Computed values

compound; space group; system; theory; result; observed
orthorhombic YRe₂GeC; Cmcm; -; TPSS; DOS near E_F (about ±0.4 eV) 0.530 states/eV per atom; -
monoclinic Sc₃InO₆; Pc; -; DFT (PBE); cell volume per atom 11.9 Å³/atom; -
chalcopyrite NaPN₂; I-42d; -; DFT (PBEsol); cell volume per atom 10.8 Å³/atom; volume = 10.78 Å³/atom (diffraction)
W3MoS6Se2; Cm; sheet, 2 layers; PBE+D3(BJ); "avg. NN distance r_NN 2.425 Å; height difference Δz between the highest and lowest atoms 9.485 Å; mean interlayer distance 6.181 Å"; -
(110) NaCl-type LaSe surface; -; 8.5 Å film; DFT-LDA; "avg. NN distance r_NN 2.927 Å; geometric slab thickness excluding atomic radii 6.477 Å; minimum nearest-neighbour distance 2.862 Å"; -
(100) alpha-cristobalite SiO₂ surface; P4₁2₁2; 10.1 Å film; DFT (PBEsol); calculated band gap E_g 2.36 eV; bulk SiO2 (quartz, P3121): band gap = 9.0 eV (approximate)
Al3InN4; P-43m; -; DFT (PBE); bulk modulus K 173 GPa; -
Ag2O; P42/nnm; Pt substituting for Ag, under -0.8% of biaxial strain in the (001) plane, 1 in 16; HSE06 hybrid DFT; "calculated occupied-unoccupied gap 0.000 eV; maximum spin magnetic moment on a single atom 0.502 μB"; -
CuAu-ordered Ga2SbAs; P-4m2; Ge substituting for As, 1 in 8; DFT (PBEsol); "cell parameter a 4.159 Å; lattice constant c 5.907 Å; average distance from the impurity site to the 4 nearest atoms 2.450 Å; volume change per atom -0.172 %"; -
(100) orthorhombic ZnTeO₄ surface; Pnma; 9.7 Å film; DFT (PBE); surface energy per unit area 1.18 J m-2; -
cubic Sb; Im-3m; -; PET-OMat-S (machine-learned potential); "G_Hill 17.27 GPa; aggregate Young's modulus Y (VRH) 47.39 GPa; elastic stiffness coefficient c11 82.17 GPa; elastic stiffness coefficient c12 51.33 GPa; elastic stiffness coefficient c44 18.64 GPa; VRH Poisson's ratio 0.372"; "Sb (R-3m): Young's modulus = 80 GPa (293 K), Poisson's ratio = 0.251; Sb (trigonal, R-3m): shear modulus = 20 GPa"
(11-20) rhombohedral ordered In₀.₈Al₀.₂P₀.₆Sb₀.₄ surface; R3m; 8.6 Å film; DFT (PBEsol); surface energy per unit area 0.54 J m-2; -